DFT results

* WMo2S6 [Cm], sheet, 1 layer: GW (G0W0@r²SCAN) theoretical band gap 2.59 eV
* Cd3MgS3Se2Zn [No. 8]: HSE06 theoretical band gap 2.24 eV
* C4Ti2VW [No. 160]: HSE06 theoretical band gap 0.00 eV
* Al3CuNi2Y3, film, in (10-10) orientation,, thickness ≈ 12 Å, indices referred to the ordered cell, Sc substituted for the outermost Y: HSE12 theoretical band gap 0.00 eV
* AgInTeSe [Pc]: PBEsol (remark: doubtful: the gap is so narrow that the bands may be crossed or inverted) theoretical band gap 0.06 eV
* CuGa4Ir2Sr(11-20) surface [No. 166], 10.6 Å slab: vdW-DF-cx theoretical band gap 0.00 eV
* N5Nb3V [No. 8]: TASK theoretical band gap 0.00 eV
* AgInHfS3 [Cmcm], (110) surface, 7.0 Å film: HSE06 theoretical band gap 1.58 eV
* AlCo4Ga3(110) surface [No. 123], 4.0 Å slab: HISS theoretical band gap 0.00 eV
* NiIrCu12 [P-1]: HSE06 theoretical band gap 0.00 eV
* Nb6WPd [I4/mmm], (100) surface, 4.6 Å film: HSE06 theoretical band gap 0.00 eV
* CuNi4Pt5(110) surface [No. 123], 5.7 Å slab: LDA theoretical band gap 0.00 eV
* BN (boron nitride) [No. 187]: HSE06 theoretical band gap 5.67 eV [experimental value: optical gap = 6.04 eV (deep-UV cryogenic micro-photoluminescence of the exciton)]
* Co2Ga5La [No. 71]: PBEsol theoretical band gap 0.00 eV
* AlPdTi(10-10) surface [No. 194], 11.5 Å slab: HSE06 theoretical band gap 0.00 eV
* Al5As3P2(100) surface [No. 5], 17.7 Å slab: HSE06 theoretical band gap 0.93 eV
* GaHf6InN [No. 156]: rVV10 theoretical band gap 0.00 eV
* Al3Co2Pd(110) surface [No. 123], 7.9 Å slab: HSE06 theoretical band gap 0.00 eV
* Ag2GaInSr [No. 44]: r2SCAN theoretical band gap 0.00 eV
* Cu7Al3 [C2/m], (100) surface, 19.2 Å film: LDA theoretical band gap 0.00 eV
* InS6Sb3 [No. 36], 2D form, 1 layer thick: HSE06+D3 theoretical band gap 2.26 eV
* As2Ga3Sb(110) surface [No. 36], 4.0 Å slab: LDA theoretical band gap 1.67 eV
* CuIr [No. 70]: HSE06 theoretical band gap 0.00 eV
* TiRu4Ge3 [I4/mmm], (100) surface, 10.6 Å film: HSE06 theoretical band gap 0.00 eV
* rocksalt yttrium monosulfide(001) surface, 13.6 Å slab: PBEsol theoretical band gap 0.00 eV [experimental value: bulk YS (Fm-3m): band gap = 0 eV (a metal, no gap)]
* N4YZr4 [No. 87]: HISS theoretical band gap 0.00 eV
* AuMnO3(100) surface [No. 11], 17.8 Å slab: r2SCAN (remark: not the ground state) theoretical band gap 0.00 eV
* AgF5Mg2 [No. 63]: N12-SX theoretical band gap 4.08 eV
* AsCs2IRb2 [No. 8]: r2SCAN (remark: doubtful: the gap is so narrow that the bands may be crossed or inverted) theoretical band gap 0.05 eV
* Hf2S3(010) surface [No. 12], 21.2 Å slab: HSE06 theoretical band gap 0.00 eV
* Cu7GaAl4 [P-1], (001) surface, 19.0 Å film: HISS theoretical band gap 0.00 eV
* CuO4Sr(001) surface [No. 2], 18.4 Å slab: HSE06 theoretical band gap 0.00 eV